Calculated properties

At the r2SCAN level, the Mo_Sb defect in NaLiSbNbO6 (space group #146) (substitution level 1/4) (remark: doubtful: it includes the strain energy of another functional's geometry) shows a ΔE_sub of -1.64 eV.
At the MACE-MPA-0 (machine-learned potential) level, the Ti_i[0] defect in Ti2TaBa3O9 (space group #123) (30-atom simulation cell, with respect to the elemental phases) shows a defect formation energy of 5.02 eV.
At the WC level, SiC2N4 (space group #224) shows a formation energy per atom of -0.23 eV per atom.
At the PBEsol level, NiFeBeSi (space group #216) shows a volume per atom of 9.6 A^3/atom.
At the PBEsol level, a neutral Au vacancy in MnAu2Al (space group Fm-3m) (32-atom cell, from the pure elements) (remark: doubtful: it includes the strain energy of another functional's geometry) shows a defect formation energy of 1.58 eV.
According to PBEsol, ordered InGa0.5Al0.5BAs3 (space group #8) has a formation energy per atom of -0.04 eV per atom.
At the EAM (force field) level, Fe2Co (space group Fmmm) shows a volume per atom of 11.5 A^3/atom.
In the lab, BiF3 (Pnma) shows a formation enthalpy of -2.331 eV/atom (solution calorimetry). At the PBEsol level, orthorhombic BiF3 (remark: doubtful: it includes the strain energy of another functional's geometry) shows a formation energy per atom of -2.45 eV per atom.